DFT results

According to MACE-MPA-0 (machine-learned potential), Lu2HgS4 (space group Fd-3m) has an isotropic aggregate VP of 3.689 km/s, a speed of sound (shear waves, polycrystal) of 1.788 km/s and a θD from elastic constants of 204.5 K. At the SevenNet-l3i5 (machine-learned potential) level, Na3CaBiSe4 (space group P-43m) shows an isotropic aggregate VP of 3.190 km/s, a speed of sound (shear waves, polycrystal) of 1.362 km/s and a θD from elastic constants of 143.0 K. According to MACE-MPA-0 (machine-learned potential), Na3LiBr4 (space group P-43m) has an isotropic aggregate VP of 2.692 km/s, a speed of sound (shear waves, polycrystal) of 0.938 km/s and a θD from elastic constants of 98.40 K. At the r2SCAN+rVV10 level, HgTe (space group F-43m) shows an isotropic aggregate VP of 2.786 km/s, a speed of sound (shear waves, polycrystal) of 1.309 km/s and a θD from elastic constants of 134.2 K. Measurements on it find a longitudinal speed of sound of 2.76 km/s (298 K) and a Debye temperature of 147.5 K (calorimetric, limit T to 0 K). At the PBE level, Pb2SnTiO6 (space group Fm-3m) (remark: doubtful: the cell is unstable against strain in DFT) shows an isotropic aggregate VP of 4.971 km/s, a speed of sound (shear waves, polycrystal) of 2.119 km/s and a θD from elastic constants of 301.2 K. At the PET-OMat-S (machine-learned potential) level, L12 NiPt3 shows an isotropic aggregate VP of 4.191 km/s, a speed of sound (shear waves, polycrystal) of 2.015 km/s and a θD from elastic constants of 276.4 K. At the PBE level, cubic BaSnO3 (started as P4mm) (remark: doubtful) shows an isotropic aggregate VP of 5.911 km/s, a speed of sound (shear waves, polycrystal) of 3.588 km/s and a θD from elastic constants of 477.9 K. Experiment gives it a longitudinal speed of sound of 6.373 km/s (polycrystal, 95% dense, ultrasonic pulse-echo), a transverse speed of sound of 3814 m/s (cubic, ceramic, ultrasonic pulse-echo) and a Debye temperature of 497 K (cubic, single crystal, calorimetric, undoped, flux-grown, specific heat). According to PBEsol, fcc Cu (remark: doubtful) has an isotropic aggregate VP of 5.256 km/s, a speed of sound (shear waves, polycrystal) of 2.576 km/s and a θD from elastic constants of 384.6 K. Experimentally, it has a longitudinal speed of sound of 4.76 km/s (293 K, ultrasonic), a transverse speed of sound of 2260 m/s (mean value) and a Debye temperature of 343 K (low-temperature value). According to PET-OMAD-S (machine-learned potential), Cd3HgTe4 (space group P-43m) has an isotropic aggregate VP of 2.995 km/s, a speed of sound (shear waves, polycrystal) of 1.403 km/s and a θD from elastic constants of 144.7 K. According to r2SCAN, L10 NiPt (space group P4/mmm) has an isotropic aggregate VP of 4.798 km/s, a speed of sound (shear waves, polycrystal) of 2.513 km/s and a θD from elastic constants of 354.7 K. At the GFN1-xTB (tight binding) level, wurtzite BP shows an isotropic aggregate VP of 10.92 km/s, a speed of sound (shear waves, polycrystal) of 6.880 km/s and a θD from elastic constants of 985.2 K. In the lab, BP (F-43m) shows a Debye temperature of 985 K. At the PBE level, beta-GaN shows an isotropic aggregate VP of 7.225 km/s, a speed of sound (shear waves, polycrystal) of 4.181 km/s and a θD from elastic constants of 607.4 K. In the lab, GaN (P63mc) shows a transverse speed of sound of 4.44 km/s (from the single-crystal elastic constants) and a Debye temperature of 653 K (single crystal, from elastic constants, average of measured single-crystal elastic constants). In the lab, GaN (wurtzite, P63mc) shows a longitudinal speed of sound of 8 km/s. According to PET-OMat-S (machine-learned potential), Ru2P (space group Fm-3m) has an isotropic aggregate VP of 5.801 km/s, a speed of sound (shear waves, polycrystal) of 2.466 km/s and a θD from elastic constants of 342.8 K. At the PET-OMAD-S (machine-learned potential) level, simple cubic Bi (space group Pm-3m) shows an isotropic aggregate VP of 2.669 km/s, a speed of sound (shear waves, polycrystal) of 1.414 km/s and a θD from elastic constants of 146.2 K. Measurements on Bi (R-3m) find a longitudinal speed of sound of 2200 m/s (polycrystal) and a transverse speed of sound of 1.1 km/s (polycrystal, 293 K). Measurements on Bi (phase not stated) find a Debye temperature of 120 K (calorimetric, high-temperature value, T > theta/5). According to EAM (force field), face-centered cubic Ti has an isotropic aggregate VP of 5.697 km/s, a speed of sound (shear waves, polycrystal) of 2.770 km/s and a θD from elastic constants of 354.1 K. In the lab, Ti (P63/mmc) shows a longitudinal speed of sound of 6100 m/s, or 6.1 km/s (typical value) and a transverse speed of sound of 3125 m/s (298 K). In the lab, Ti (hcp, P63/mmc) shows a Debye temperature of 420 K (determined near 4 K). At the vdW-DF-cx level, 2H-SiC (space group P63mc) (started as wurtzite) shows an isotropic aggregate VP of 12.21 km/s, a speed of sound (shear waves, polycrystal) of 7.709 km/s and a θD from elastic constants of 1151 K. In the lab, SiC (3-layer polytype, F-43m) shows a Debye temperature of 1110 K (calorimetric, T→0 limit from published cryogenic heat capacities). In the lab, SiC (phase not stated) shows a longitudinal speed of sound of 12.5 km/s (macroscopically isotropic) and a transverse speed of sound of 7700 m/s (ceramic, hot-pressed). At the vdW-DF-cx level, rock-salt SnSe shows an isotropic aggregate VP of 3.971 km/s, a speed of sound (shear waves, polycrystal) of 2.249 km/s and a θD from elastic constants of 246.8 K. Experimentally, SnSe (Pnma) has a longitudinal speed of sound of 2730 m/s (ultrasonic pulse echo), a transverse speed of sound of 1250 m/s (ultrasonic pulse echo) and a Debye temperature of 141 K (from elastic constants, ultrasonic pulse echo). According to PET-OMat-S+D3(BJ) (machine-learned potential), half-Heusler NbRuSb has an isotropic aggregate VP of 5.527 km/s, a speed of sound (shear waves, polycrystal) of 2.712 km/s and a θD from elastic constants of 338.4 K. According to MACE-MPA-0 (machine-learned potential), PdAl (space group Pm-3m) (on the lattice of PdCu) has an isotropic aggregate VP of 5.760 km/s, a speed of sound (shear waves, polycrystal) of 2.472 km/s and a θD from elastic constants of 346.6 K. At the PET-OMat-S (machine-learned potential) level, TlBr (space group Fm-3m) (on the lattice of TlI) shows an isotropic aggregate VP of 1.436 km/s, a speed of sound (shear waves, polycrystal) of 0.886 km/s and a θD from elastic constants of 81.78 K. Experimentally, unstrained TlBr (CsCl type, Pm-3m) has a transverse speed of sound of 1.096 km/s (single crystal, 298 K, Hill average of single-crystal constants, ultrasonic pulse) and a Debye temperature of 115.6 K (single crystal, 298 K, from elastic constants, Hill average of single-crystal constants, ultrasonic pulse). Experimentally, unstrained TlBr (Pm-3m) has a longitudinal speed of sound of 2.13 km/s (298 K). At the PBE level, zinc-blende SiGe (space group F-43m) shows an isotropic aggregate VP of 6.249 km/s, a speed of sound (shear waves, polycrystal) of 3.819 km/s and a θD from elastic constants of 447.2 K. According to PET-OMAD-S (machine-learned potential), rock-salt HfC has an isotropic aggregate VP of 5.841 km/s, a speed of sound (shear waves, polycrystal) of 3.520 km/s and a θD from elastic constants of 502.7 K. In experiments on HfC (Fm-3m), the Debye temperature is 549 K (calorimetric, per gram-atom of alloy, low-temperature heat capacity). At the PET-OMat-S (machine-learned potential) level, NaPtInPb (space group F-43m) shows an isotropic aggregate VP of 2.758 km/s, a speed of sound (shear waves, polycrystal) of 1.113 km/s and a θD from elastic constants of 135.2 K. At the PBEsol level, CdSnAs2 (space group R-3m) shows an isotropic aggregate VP of 3.947 km/s, a speed of sound (shear waves, polycrystal) of 1.982 km/s and a θD from elastic constants of 235.0 K. As measured, CdSnAs2 (I-42d) has a transverse speed of sound of 2.06 km/s. As measured, CdSnAs2 (chalcopyrite, I-42d) has a Debye temperature of 234 K (calorimetric, 0 K value, low-temperature specific heat). According to EAM (force field), L12 AuNi3 has an isotropic aggregate VP of 4.116 km/s, a speed of sound (shear waves, polycrystal) of 1.992 km/s and a θD from elastic constants of 288.2 K. According to SevenNet-0 (machine-learned potential), cubic SrSnO3 (space group Pm-3m) has an isotropic aggregate VP of 6.318 km/s, a speed of sound (shear waves, polycrystal) of 3.605 km/s and a θD from elastic constants of 495.9 K. At the SevenNet-l3i5 (machine-learned potential) level, L12 TiNi3 (space group Pm-3m) shows an isotropic aggregate VP of 6.372 km/s, a speed of sound (shear waves, polycrystal) of 3.046 km/s and a θD from elastic constants of 449.0 K. At the MACE-MPA-0 (machine-learned potential) level, Fe3Ge (space group Pm-3m) shows an isotropic aggregate VP of 5.577 km/s, a speed of sound (shear waves, polycrystal) of 2.771 km/s and a θD from elastic constants of 402.2 K. According to PBEsol, In2AsSb (space group P-4m2) (remark: doubtful: the k-mesh, or the interpolation on it, may be too coarse) has an isotropic aggregate VP of 3.683 km/s, a speed of sound (shear waves, polycrystal) of 1.924 km/s and a θD from elastic constants of 203.4 K. According to PET-OMat-S (machine-learned potential), Co3RhAl4 (space group Im-3m) (on the lattice of Ru3RhAl4) has an isotropic aggregate VP of 5.705 km/s, a speed of sound (shear waves, polycrystal) of 3.201 km/s and a θD from elastic constants of 445.1 K. At the MACE-MPA-0 (machine-learned potential) level, La2FeAlO6 (space group Fm-3m) shows an isotropic aggregate VP of 6.684 km/s, a speed of sound (shear waves, polycrystal) of 3.865 km/s and a θD from elastic constants of 563.9 K. At the PBEsol level, antifluorite Mg2Sn (space group Fm-3m) (on the lattice of Mg2Pb) shows an isotropic aggregate VP of 4.526 km/s, a speed of sound (shear waves, polycrystal) of 2.725 km/s and a θD from elastic constants of 300.7 K. In the lab, unstrained Mg2Sn (Fm-3m) shows a Debye temperature of 240 K.